DFT results

Q: What does GGA-PBEsol give for MgCd$_{4}$O$_{5}$ in Cm (uniaxial strain ε = +2% along [010])?
A: The cell volume per atom is 15 Å^3/atom.

Q: What does PW91 give for a 2D sheet of GeSb$_{2}$SeTe$_{3}$ (isotropic in-plane strain of +1.2%) (remark: doubtful)?
A: The VBM depth below vacuum is 5.1 eV.

Task: estimate the PW91 result for CaCN2 in R-3m.
Answer: direction-averaged hole mass m$_{h}$ (harmonic mean) 0.882 m_0

Q: What does AM05 give for BaO$_{2}$ in Pnma?
A: The cell volume per atom is 16 Å^3/atom.
Measurements on BaO2 (I4/mmm) find a volume of 16.52 Å³/atom (diffraction).

Task: estimate the GGA-PBE result for LaFeO$_{3}$ in R-3c (under 8 GPa pressure).
Answer: net magnetization 0.5 μ_B/atom
When LaFeO3 (orthorhombic perovskite, Pnma) at ambient pressure is measured, the saturation moment per atom is 0.0088 μB (single crystal, in a saturating field, weak ferromagnetic moment of canted antiferromagnet).

Task: estimate the GW (G0W0 from LDA) result for SrAlGeH in P3m1.
Answer: theoretical direct gap E$_{g}$,dir 1.574 eV

Task: estimate the GGA-PBE result for La$_{4}$N$_{2}$Se$_{3}$ in Pnnm.
Answer: mass density 5.763 g/cm3, average nearest-neighbour interatomic distance 2.624 angstrom, lattice parameter a 7.196 angstrom, cell length b 15.93 angstrom, c 4.125 angstrom and mean first-shell distance ⟨R⟩ for the Se site 3.110 angstrom

Q: What does GGA-PBE give for NbNi$_{4}$ in I4/m (remark: doubtful: it includes the strain energy of another functional's geometry)?
A: The formation enthalpy is -0.2 eV/atom.

Q: What does GGA-PBEsol give for Ga$_{3}$PSb$_{2}$ in Imm2 (-2.4% isotropic strain within the (010) plane)?
A: The lowest optical-branch frequency at the BZ center (negative for an imaginary mode) is 51.94 cm^-1.

Task: estimate the r²SCAN result for La$_{2}$Mn$_{2}$SnO$_{9}$ in C2/m.
Answer: largest local magnetic moment (spin contribution) 2.980 μ_B

Q: What does r²SCAN+rVV10 give for TaGe$_{2}$ in P6$_{2}$22?
A: The theoretical band gap is 0.0 eV.
When it is measured, the band gap is 0 eV (C40, a metal, no gap).

Task: estimate the r²SCAN result for RuIn$_{3}$ in P4$_{2}$/mnm (under uniaxial strain of +3% in the [001] direction, other dimensions fixed).
Answer: average nearest-neighbour interatomic distance 2.690 angstrom, shortest In–neighbor distance in the first coordination shell 2.653 angstrom and longest In bond length in the first coordination shell 2.822 angstrom

Task: estimate the GFN1-xTB (tight binding) result for a 2D sheet of TiSe$_{2}$ (remark: doubtful: so small a gap may close between the k-points).
Answer: theoretical band gap 0.0 eV

Task: estimate the GGA-PBEsol result for PbZrO$_{3}$ in P4mm (+2% isotropic strain within the (001) plane).
Answer: lowest optical-branch frequency at the BZ center (negative for an imaginary mode) -74.94 cm^-1

Q: What does GGA-PBE give for TiAl in P-6m2?
A: The lattice parameter a is 2.883 angstrom, the c is 4.645 angstrom, the mass density is 3.719 g/cm3, the average nearest-neighbour interatomic distance is 2.857 angstrom, the shortest Ti–neighbor distance in the first coordination shell is 2.857 angstrom and the longest Ti bond length in the first coordination shell is 2.883 angstrom.
In the lab, TiAl (P4/mmm) shows a density of 3.91 g/cm³.

Task: estimate the GW (G0W0 from PBE) result for SiSe$_{2}$ in I-42d (in the unit cell of SiS$_{2}$).
Answer: theoretical band gap 2.1 eV
As measured, unstrained SiSe2 (phase not stated) has a band gap of 2.4 eV.